According to DFT (r2SCAN), intermetallic YRhAuCu (space group Pmmm) has a dimensionless electron–phonon coupling λel-ph of 0.082 and a conduction-electron mean free path at 300 K of 50.60 nm. At the DFT-PBEsol level, MnP-type NiGe (-3% uniaxial deformation along [010]) shows a dimensionless electron–phonon coupling λel-ph of 0.233 and a conduction-electron mean free path at 300 K of 12.16 nm. According to DFT (r2SCAN), Sr2AgAl (space group Fm-3m) has a dimensionless electron–phonon coupling λel-ph of 0.467 and a conduction-electron mean free path at 300 K of 4.447 nm. According to DFT-PBEsol, tantalum zirconium carbide (TaZrC2) (space group Pmmn) (in the TaNbC2 lattice) has a dimensionless electron–phonon coupling λel-ph of 0.457 and a conduction-electron mean free path at 300 K of 8.473 nm. At the DFT-PBEsol level, V4CN3 (space group P2/m) (in the Nb4CN3 lattice) (remark: doubtful) shows a dimensionless electron–phonon coupling λel-ph of 0.896 and a conduction-electron mean free path at 300 K of 1.460 nm. According to DFT (r2SCAN), intermetallic Mo6PtCu (space group Pm-3) has a dimensionless electron–phonon coupling λel-ph of 0.577 and a conduction-electron mean free path at 300 K of 3.400 nm. At the DFT (r2SCAN) level, gold antimonide (AuSb) (space group Fm-3m) (remark: doubtful: two programs disagree under PBEsol) shows a dimensionless electron–phonon coupling λel-ph of 0.894. According to DFT-PBEsol, zirconium nitride (Zr2N) (space group Pnnm) has a dimensionless electron–phonon coupling λel-ph of 0.369 and a conduction-electron mean free path at 300 K of 7.051 nm. According to DFT-PBEsol, potassium hafnium tantalum oxide (K2HfTaO6) (space group Fm-3m) (remark: doubtful) has a dimensionless electron–phonon coupling λel-ph of 0.119 and a conduction-electron mean free path at 300 K of 6.766 nm. According to DFT (r2SCAN), MnP-type WP (space group Pnma) has a dimensionless electron–phonon coupling λel-ph of 0.480 and a conduction-electron mean free path at 300 K of 4.724 nm. Experiment gives WP (Pnma) an electron–phonon coupling constant of 0.453 (single crystal, by McMillan's formula, McMillan formula). According to DFT-PBEsol, cobalt nickel silicide (Co3NiSi8) (space group Pm-3m) ((110)-plane biaxial strain: +4.5%, cell clamped out of plane) has a dimensionless electron–phonon coupling λel-ph of 0.432 and a conduction-electron mean free path at 300 K of 8.615 nm. According to DFT (r2SCAN), intermetallic Zn7Rh (space group Fm-3m) has a dimensionless electron–phonon coupling λel-ph of 0.479 and a conduction-electron mean free path at 300 K of 7.782 nm. At the DFT (r2SCAN) level, vanadium molybdenum silicide (VMoSi4) (space group C2/m) (in the TaMoSi4 lattice) shows a dimensionless electron–phonon coupling λel-ph of 0.257 and a conduction-electron mean free path at 300 K of 7.969 nm. At the DFT-PBEsol level, Ta2WMoC4 (space group Pmm2) (on the lattice of Ta2WMoN4) shows a dimensionless electron–phonon coupling λel-ph of 0.943 and a conduction-electron mean free path at 300 K of 3.228 nm. At the DFT (r2SCAN) level, platinum germanide (PtGe2) (space group Fm-3m) (remark: doubtful: two programs disagree under PBEsol) shows a dimensionless electron–phonon coupling λel-ph of 0.694. According to DFT-PBEsol, scandium silicide (ScSi2) (space group Cmcm) has a dimensionless electron–phonon coupling λel-ph of 0.377 and a conduction-electron mean free path at 300 K of 8.987 nm. At the DFT (r2SCAN) level, molybdenum phosphide (MoP4) (space group C2/m) shows a dimensionless electron–phonon coupling λel-ph of 0.456 and a conduction-electron mean free path at 300 K of 9.845 nm. At the DFT (r2SCAN) level, intermetallic TaWNb (space group Amm2) shows a dimensionless electron–phonon coupling λel-ph of 0.641 and a conduction-electron mean free path at 300 K of 6.032 nm. According to DFT (r2SCAN), intermetallic HfZrMo2 (space group Fm-3m) (in the HfTaMo2 lattice) (remark: doubtful) has a dimensionless electron–phonon coupling λel-ph of 2.454 and a conduction-electron mean free path at 300 K of 1.468 nm. According to DFT-PBEsol, intermetallic MgZrZn2 (space group Fm-3m) has a dimensionless electron–phonon coupling λel-ph of 0.207 and a conduction-electron mean free path at 300 K of 13.35 nm. At the DFT (r2SCAN) level, intermetallic Y2Cu3Zn (space group Cm) shows a dimensionless electron–phonon coupling λel-ph of 0.538 and a conduction-electron mean free path at 300 K of 3.861 nm. According to DFT (r2SCAN), intermetallic LaPdGa (space group C2/m) has a dimensionless electron–phonon coupling λel-ph of 0.667 and a conduction-electron mean free path at 300 K of 3.451 nm. According to DFT (r2SCAN), strontium lanthanum silicide (SrLaSi2) (space group Cmcm) has a dimensionless electron–phonon coupling λel-ph of 0.328 and a conduction-electron mean free path at 300 K of 5.756 nm. At the DFT (r2SCAN) level, intermetallic SrAu4Ag (space group F-43m) shows a dimensionless electron–phonon coupling λel-ph of 0.427 and a conduction-electron mean free path at 300 K of 8.640 nm.